Crystal	Symmetry	System	lab value	Theory	Remark	Result
Ta5N6	P63/mcm	-0.8% uniaxial strain along [11-20]	-	GGA-PBE	-	strain-induced change in total energy 1.013 meV per atom; axial stress under uniaxial loading (tensile positive) -3.536 GPa
wurtzite AsGa	-	-	AsGa (phase not stated): band gap = 1.43 eV (near room temperature)	LDA	-	calculated bandgap energy 0.27 eV
Al2B6Cu	C2/m, no. 12	-	-	PW91	-	mean density of states in a window of roughly ±0.2 eV centred on EF 0.179 states/eV per atom
Br2Cl3Cs2IPb2	Pmm2, no. 25	(001) in-plane biaxial strain of +2%, no out-of-plane cell relaxation	-	GGA-PBEsol	-	me* 0.24 m_e
CuNiRu2	Pmmm, no. 47	under biaxial strain of +1.5% in the (001) plane	-	PET-OMat-S (machine-learned potential)	-	average volume per atom 12.8 Å3/atom
CN2Zr3	C2/m, no. 12	-	-	AM05	doubtful: it includes the strain energy of another functional's geometry	heat of formation -1.57 eV/atom
BeCd4Se2Te3	Cm	-1% uniaxial strain along [001]	-	PET-OMAD-S+D3(BJ) (machine-learned potential)	-	average volume per atom 27.9 Å3/atom
Co2GaAl	P4/mmm	+2% uniaxial strain along [110]	-	GGA-PBEsol	-	minimum optical phonon frequency ω_min at the Γ point (imaginary modes negative) 183.7 1/cm
AsF6Na	Fm-3m, no. 225	-	-	PET-OMAD-S (machine-learned potential)	-	average volume per atom 17.1 Å3/atom
Co2P	Fm-3m, no. 225	-	-	GGA-PBE	without LO-TO splitting	ω_max(Γ) 400 1/cm
CoPtNiAl	Pmmm	-	-	PET-OMat-S (machine-learned potential)	-	minimum optical phonon frequency ω_min at the Γ point (imaginary modes negative) 119.5 1/cm
Au2Pb	Fd-3m, no. 227	-	volume = 20.75 Å³/atom (diffraction)	PET-OMat-S (machine-learned potential)	-	average volume per atom 22.2 Å3/atom
GeSb2Se4	-	atomically thin sheet, +1.6% equibiaxial in-plane strain	-	r2SCAN+rVV10	doubtful: so small a gap may close between the k-points	calculated bandgap energy 0.08 eV
FeO6RuSb2	R3, no. 146	-	-	GGA-PBEsol	-	net magnetization 0.38 Bohr magnetons per atom
GdHgInNa	P4/nmm, no. 129	-	-	PW91	doubtful	mean density of states in a window of roughly ±0.2 eV centred on EF 0.752 states/eV per atom; spin polarisation of the electronic states near the Fermi level -32.66 %
O6Pb2TiZr	Pmm2, no. 25	under biaxial strain of -2.25% in the (001) plane	-	SCAN	doubtful	me* 0.52 m_e
GaN	P63/mmc, no. 194	-	GaN (phase not stated): electron mass = 0.2 m_e (isotropic, conduction band minimum)	GLLB-SC	-	me* 0.22 m_e
Pb2SnS2Se	I4mm	+1.5% uniaxial strain along [100], other dimensions held	-	GGA-PBEsol	-	average nearest-neighbor distance ⟨dNN⟩ 2.889 Å; min. Se–1NN distance 2.986 Å; largest Se–ligand distance in the first coordination shell 3.038 Å
ordered TiSi0.875Ge0.125	Fmmm, no. 69	-	-	PET-MAD-S 1.6 (machine-learned potential)	without LO-TO splitting	ω_max(Γ) 400 1/cm
C2CoCu	Amm2, no. 38	-	-	LDA	-	net magnetization 0.18 Bohr magnetons per atom
C2SiTa	P63mc, no. 186	under biaxial strain of +1.2% in the (0001) plane	-	SevenNet-0 (machine-learned potential)	doubtful: it relaxed to a cell whose proportions differ from the given one's by over 8%	strain-induced change in total energy 1.922 meV per atom; average in-plane stress (σxx + σyy)/2 (tensile > 0) 2.300 GPa
GaAl3PAs3	R3m	-1% biaxial strain in the (0001) plane	-	PET-MAD-S 1.6 (machine-learned potential)	-	strain-induced change in total energy 2.184 meV per atom; average in-plane stress (σxx + σyy)/2 (tensile > 0) -1.618 GPa
A-type O3Y2	-	-	O3Y2 (Ia-3): optical gap = 5.61 eV (polycrystal, Tauc analysis of the UV absorption edge)	HSEsol	-	calculated Eg (direct) 6.076 eV
ordered In0.25Ga0.75Te	P3m1, no. 156	uniaxial strain ∥ [1-100]: +2%, transverse dimensions constant	-	MACE-MPA-0+D3(BJ) (machine-learned potential)	-	strain-induced change in total energy 2.393 meV per atom; axial stress under uniaxial loading (tensile positive) 1.228 GPa
FInO	Fddd, no. 70	-	-	GGA-PBE	-	heat of formation -1.98 eV/atom
HfSe4Sn	P-4m2, no. 115	at 1.5 GPa	-	GGA-PBEsol	-	calculated bandgap energy 0.00 eV
MoN2Nb	P-3m1, no. 164	-	-	PET-OMat-S (machine-learned potential)	without LO-TO splitting	ω_max(Γ) 512 1/cm
Mn2O4Si	Fd-3m, no. 227	-	Mn2O4Si (tephroite, Pnma): formation enthalpy = -413.5 kcal/mol (298 K)	rSCAN	not the ground state; doubtful: it includes the strain energy of another functional's geometry	heat of formation -2.39 eV/atom
NPY2	R-3m, no. 166	[1-100] axis strained uniaxially by -0.8%	-	LDA	-	calculated bandgap energy 0.00 eV
Bi2GeTe4	-	atomically thin sheet, in-plane uniaxial ε = -0.8%, ⊥ shortest lattice translation	-	GGA-PBE	-	strain-induced change in total energy 0.439 meV per atom; in-plane uniaxial stress (+ tensile, − compressive) -0.622 N/m
CoIrPt2Si8	R3m, no. 160	-	-	PET-OMat-S (machine-learned potential)	-	average volume per atom 15.3 Å3/atom
Fe2O6PbSn	Fm-3m, no. 225	-	-	AM05	-	net magnetization 0.66 Bohr magnetons per atom